First-principles data

With PBEsol, we obtain for Al₃AgNiPtZr₃ (P6̄, #174) (remark: without LO-TO splitting) an ω_max(Γ) of 334 cm-1.

Calculations on SnGaFe₆ (P6̄m2, #187) with WC yield a density of states within about 0.2 eV of the Fermi energy of 0.593 states/eV per atom, a spin polarization near EF of -21.93 % and a largest local magnetic moment (spin contribution) of 2.239 μB.

Calculations on NbBiO₄ (Cmc2₁, #36) (-1% uniaxial strain along [010]) with r2SCAN yield a mean atomic volume of 13.8 A^3/atom. Experimentally, unstrained NbBiO4 (P-1) has a volume of 13.55 Å³/atom (diffraction).

Calculations on PdMn (P4/mmm, #123) (at 6 GPa) with PBEsol+SOC (remark: not the ground state; doubtful: the average over energy may be far from the value at the Fermi level itself, and can even change the other way) yield a density of states within about 0.2 eV of the Fermi energy of 0.518 states/eV per atom.